Cu$_2$Y$_3$GdO$_8$ (Amm2), uniaxially strained by +1% along [010] by CHGNet 0.3.0 (machine-learned potential) => volume 12.8 Å³ per atom
PdAu3Ga6 (P3m1), at 12 GPa by DFT-r2SCAN => change in volume -8.975 %
ordered In$_{0.5}$Ga$_{0.5}$P$_{0.75}$As$_{0.25}$ (Pm), +1.5% biaxial strain in (001), no Poisson relaxation by r²SCAN+rVV10 => electron effective mass 0.08 electron masses
NiRb$_3$H$_6$ (Fm-3m) by DFT-PBEsol => lowest optical phonon at the zone centre (negative if imaginary) 76.28 cm⁻¹
Ti3VCo4 (P4/mmm) by DFT-PBEsol => formation energy -0.32 eV per atom
wolframite indium orthoniobate, uniaxially strained by +1% along [010] by DFT-r2SCAN (remark: doubtful) => electron effective mass 1.16 electron masses
Nb5Mn (P4/mmm), +2% uniaxial strain along [100] by MS-B86bl => calculated band gap 0.00 eV
C10H10Br4 (P21/c), at 4 GPa by r²SCAN+D3(BJ) => volume 10.5 Å³ per atom; vs observed: C10H10Br4 (P21/c) at ambient pressure: volume 12.87 Å³/atom (298 K, diffraction)